Simulation summary

LDA predicts that ordered Al₀.₅Ga₁.₅O₃ [R3, No. 146] (+1.5% biaxial strain in the (0001) plane) has a volume of 9.4 Å³ per atom.

PET-MAD-S 1.6 (machine-learned potential) predicts that NbTaGa6 [C2/m] has a bulk modulus B of 113 GPa.

PBEsol predicts that Ta₂LuYO₈ [P2, No. 3] (+3% biaxial strain in the (001) plane, other dimensions held) has an avg. NN distance r_NN of 1.989 Å, a shortest O nearest-neighbour distance of 1.892 Å and a longest O–X distance (X = first-shell neighbor) of 2.023 Å.

PBEsol gives InCu₂YO₄ [C2/m, No. 12] a calculated lowest direct band-gap energy E_dir of 1.232 eV.

rev-vdW-DF2 gives Pb₄C₃Ge [Amm2, No. 38] (remark: without LO-TO splitting) a top zone-centre optical mode of 456 1/cm.

r²SCAN gives ordered Sn₁.₅Ge₀.₅C [I4̄m2, No. 119] (-1% uniaxial strain along [110]) (remark: doubtful) a density of states within about 0.2 eV of the Fermi energy of 0.068 states/eV per atom.

GFN1-xTB (tight binding) gives Ti₂MgO₅ [Pmmn, No. 59] an E − E(Cmcm) of 103.2 meV/atom.

MS2 gives AgTi [Pm3̄m, No. 221] a density of states within about 0.2 eV of the Fermi energy of 0.696 states/eV per atom, an average v_F of 3.633 10⁵ m/s, a spin polarization P close to the Fermi level of 0.59 % and a largest local spin magnetic moment μ_spin of 0.799 μ_B.

GFN1-xTB (tight binding) gives luzonite-type Ga₀.₇₅In₀.₂₅N a Vickers hardness (empirical model) of 6.829 GPa, a longitudinal wave velocity of the polycrystalline aggregate of 5.184 km s⁻¹, a polycrystalline transverse sound velocity of 2.814 km s⁻¹ and a Θ_D (elastic) of 389.6 K.

vdW-DF gives ordered Sn₀.₂Si₀.₃Ge₀.₅ [I4̄m2, No. 119] a minimum optical phonon frequency ω_min at the Γ point (imaginary modes negative) of 47.55 1/cm.

rev-vdW-DF2 predicts that ordered Si₃.₅Ge₀.₅C₃ [R3m, No. 160] (at 2 GPa) (remark: doubtful) has a density of states within about 0.4 eV of the Fermi energy of 0.130 states/eV per atom.

PBEsol predicts that Mg2CdZnO4 [P4mm] has a lattice parameter a of 3.105 Å, a cell parameter along the c axis of 8.790 Å, a density of 5.691 g/cc and an avg. NN distance r_NN of 2.095 Å.

Experiment gives PbBaO3 (C2/m) a volume of 15.47 Å³/atom (diffraction). PBE gives cubic PbBaO₃ a volume of 16.4 Å³ per atom.

r²SCAN+D3(BJ) gives In₂O [Pn3̄m, No. 224] (at 2 GPa) a volume of 20.4 Å³ per atom.

PBEsol predicts that TaSbO5 [Pmma] (remark: doubtful) has a calculated energy gap of 0.33 eV.

rev-vdW-DF2 predicts that WMo3Te8 [Imm2] (-2.4% uniaxial strain along [010]) has a lattice parameter a of 3.543 Å, a lattice parameter b of 27.46 Å, a cell parameter along the c axis of 6.137 Å, a density of 8.301 g/cc, an avg. NN distance r_NN of 2.730 Å and a shortest W nearest-neighbour distance of 2.731 Å.